Compound; Symmetry; Case; observed; Method; Remark; Result
Li3SbO4; Pmn21; at 3 GPa; -; PBEsol; -; mean electron mass 0.51 m_e
ordered KMgP0.5Sb0.5; P3m1; -; -; PET-MAD-S 1.6 (machine-learned potential); -; bulk modulus 23 GPa
Cd7Al; P4/mmm; -; -; PBEsol; -; "density of states within about 0.2 eV of the Fermi level 0.341 states/eV per atom; elastic constant C11 85.77 GPa; elastic constant C12 48.35 GPa; elastic constant C13 46.21 GPa; elastic constant C33 91.13 GPa; elastic constant C44 -1.35 GPa"
Pt2Al3; P-3m1; -; -; PBE; -; volume 16 Å³/atom
KNaPb7; P3m1; -; -; PET-OMat-S (machine-learned potential); -; energy of formation -0.1 eV/atom
ordered Na0.5Li0.5Se; P6_3/mmc; -; -; LDA; -; calculated smallest direct gap 0.411 eV
InAlSb2; P-4m2; -; -; MACE-MPA-0 (machine-learned potential); -; volume 33 Å³/atom
V2CoAu; P4/mmm; -; -; PBEsol; -; "density 11.09 g/cm³; mean distance to the nearest neighbour 2.351 Å; lattice constant a 3.182 Å; lattice constant c 5.292 Å; mean distance from the Co site to its 10 nearest neighbours 2.521 Å"
Ru3Pd2Ge2Si3; Cmmm; under 4.5 GPa pressure; -; PBE; -; density of states within about 0.2 eV of the Fermi level 0.310 states/eV per atom
ordered Ga0.5Al0.5P0.5As0.5; Pmm2; +0.5% isotropic strain within the (001) plane; -; GFN1-xTB (tight binding); -; "energy relative to the unstrained cell 0.335 meV/atom; mean in-plane stress, positive in tension 0.463 GPa"
beta-Ge3N4; P63/m; +3% biaxial strain in the (0001) plane; -; r2SCAN+D3(BJ); -; volume 13 Å³/atom
GeHf2O6; C2; +3.6% isotropic strain within the (100) plane; -; PBE; -; "energy relative to the unstrained cell 7.283 meV/atom; mean in-plane stress, positive in tension 2.157 GPa"
CuGeSe2; P4mm; -; -; r2SCAN+rVV10; -; calculated band gap 0.0 eV
Zn2SSe; R3m; -; -; Stillinger-Weber (force field); -; energy relative to the P3m1 structure -0.01 meV/atom
ZnCrF6; R-3; same cell size and shape as ZnPtF6; -; PBEsol; -; "density of states within about 0.2 eV of the Fermi level 0.844 states/eV per atom; spin polarisation near the Fermi level 100 %; largest spin moment on one atom 1.879 μB"
CdCuW2O8; P2; -; -; PBE; -; spin polarisation near the Fermi level -72.89 %
SnBiSbS4; I-4m2; -; -; LDA; -; lowest optical phonon at the zone centre (negative if imaginary) -163.1 cm⁻¹
Mo2Co3Ni3; Pmmm; -; -; r2SCAN; doubtful: it includes the strain energy of another functional's geometry; energy of formation 0.2 eV/atom
Sb2Te3; R-3m; -; volume = 31.24 Å³/atom (diffraction); LDA; -; volume 30 Å³/atom
HfMoS4; P-6m2; -; -; PBE+D3(BJ); -; "shear modulus (Hill average) 26.38 GPa; Young's modulus (Hill average) 67.88 GPa; elastic constant C11 171.8 GPa; elastic constant C12 68.66 GPa; elastic constant C13 9.10 GPa; elastic constant C33 56.37 GPa"
Co2Cu3; R-3m; -; -; revTPSS; -; net moment 0.7 μB/atom
AlB7N8; Cm; under 2 GPa pressure; -; r2SCAN+D3(BJ); -; volume 9 Å³/atom
CsLaZr2O6; Amm2; -1% uniaxial strain along [010]; -; PBE; -; "hole mass (harmonic mean over directions) 1.444 m_e; energy relative to the unstrained cell 0.968 meV/atom; uniaxial stress, positive in tension -2.072 GPa"
ordered Ba0.75Sr0.25O; Pm-3m; applied [110]–[001] shear of +1.5%; -; PBE0@PBE; -; calculated smallest direct gap 4.404 eV
GeC; R-3m; -; -; PBE; -; calculated smallest direct gap 1.596 eV
LaSnPb2; P4/mmm; -; -; PBE; -; bulk modulus 50 GPa
AlInGa4P4As2; Cm; -2% biaxial strain in the (100) plane; -; r2SCAN; -; hole mass (harmonic mean over directions) 0.234 m_e
LiSi2N3; Cmc21; +1.12% shear strain between [100] and [001]; -; LDA; -; "mean distance to the nearest neighbour 1.761 Å; shortest distance from Li to its first shell of neighbours 2.028 Å; longest distance from Li to its first shell of neighbours 2.169 Å"
HfNbIr2O8; C2/m; -; -; PBEsol; -; lowest optical phonon at the zone centre (negative if imaginary) -25.77 cm⁻¹
2H-SnS2; -; -3.6% biaxial strain in (0001), no Poisson relaxation; unstrained SnS2 (CdI2 type, berndtite, P-3m1): band gap = 2.2 eV; PBE+D3(BJ); -; calculated band gap 1.3 eV
Rb2TaNbO6; Pm; on the lattice of K2TaNbO6; -; PBEsol; -; mean electron mass 0.43 m_e
ordered GaP0.4As0.6; R3m; -; -; GFN1-xTB (tight binding); -; volume 23 Å³/atom